* EuGdPd$_2$P$_2$ (P6$_3$/mmc), (11-28)-oriented surface: r2SCAN vacuum work function 3.70 eV
* Mg$_2$MnPd$_6$ (P4$_2$/mnm), (3 0 1)-oriented surface: r2SCAN vacuum work function 4.45 eV
* B82-Zr2Al (P63/mmc), (21-30) surface: r2SCAN vacuum work function 3.84 eV
* PmAg4Cd (F-43m), (110) surface: r2SCAN vacuum work function 4.01 eV
* NP-LaPtSn, (0 1 0)-oriented surface: r2SCAN+rVV10 vacuum work function 3.69 eV
* orthorhombic cobalt monophosphide, (1 0 1)-oriented surface: r2SCAN vacuum work function 5.40 eV
* Tc3Co (P63/mmc), (30-31) surface: r2SCAN vacuum work function 4.82 eV
* HfMoN (P4/nmm), (0 0 1)-oriented surface: r2SCAN+rVV10 vacuum work function 3.02 eV
* Ti$_2$IrGa$_3$ (P6$_3$/mmc), (21-30)-oriented surface: r2SCAN vacuum work function 4.20 eV
* Hf$_3$AsN (Cmcm), (1 3 1)-oriented surface: r2SCAN vacuum work function 3.59 eV
* Y3SiN2 (Pmmn), (101) surface: r2SCAN+rVV10 vacuum work function 3.21 eV
* Pd$_2$B (Pnnm), (1 2 0)-oriented surface: PBEsol vacuum work function 5.12 eV
* LaIrO$_4$ (P2$_1$/c), (1 1 0)-oriented surface: r2SCAN vacuum work function 5.48 eV
* Pd$_5$Ge (C2/m), (0 2 3)-oriented surface: RPBE vacuum work function 4.80 eV
* HfTi3 (P63/mmc), (30-31) surface: r2SCAN+rVV10 vacuum work function 3.97 eV
* Pd$_2$AgAl (Fm-3m), (1 1 0)-oriented surface: r2SCAN vacuum work function 4.64 eV
* TiRhSi (Pnma), (1 1 2)-oriented surface: r2SCAN vacuum work function 4.52 eV
* MgPt5Si (P4/mmm), (001) surface: r2SCAN vacuum work function 5.04 eV
* GdYAl$_4$ (F-43m), (1 0 0)-oriented surface: r2SCAN vacuum work function 3.29 eV
* Ti$_5$Al$_2$Sn (Fmmm), (0 0 1)-oriented surface: r2SCAN vacuum work function 3.90 eV
* Nb$_6$RhPd (Pm-3), (2 2 1)-oriented surface: r2SCAN vacuum work function 3.86 eV
* Mn2Ni (I4/mmm), (103) surface: r2SCAN vacuum work function 4.39 eV
* BiPt$_2$Te$_3$ (P-3m1), (0001)-oriented surface: r2SCAN+rVV10 vacuum work function 4.45 eV
* Ag$_2$Au$_5$ (C2/c), (0 1 0)-oriented surface: r2SCAN vacuum work function 4.94 eV
* tetragonal TbRh2Ge2 (I4/mmm, No. 139), (103) surface plane: r2SCAN vacuum work function 4.34 eV
* B2 IrAl, (1 1 0)-oriented surface: r2SCAN+rVV10 vacuum work function 5.16 eV
* HfMoO$_4$ (P2$_1$/c), (0 1 1)-oriented surface: r2SCAN+rVV10 vacuum work function 4.87 eV
* Ti3Fe2Si3 (P63/mcm), (0001) surface: r2SCAN vacuum work function 4.10 eV
* LaPd$_2$Au (P4/mmm), (2 1 0)-oriented surface: r2SCAN vacuum work function 3.23 eV
* Nb$_6$PtCu (Pm-3), (2 1 0)-oriented surface: r2SCAN vacuum work function 4.02 eV
* MgPd$_5$Te (P4/mmm), (1 1 3)-oriented surface: r2SCAN vacuum work function 4.67 eV
* 1T-tantalum diselenide, (0001)-oriented surface: vdW-DF-cx vacuum work function 4.87 eV [lab value: TaSe2 (P63/mmc): work function = 5.5 eV (film, 4 layers, in-situ ultraviolet photoemission)]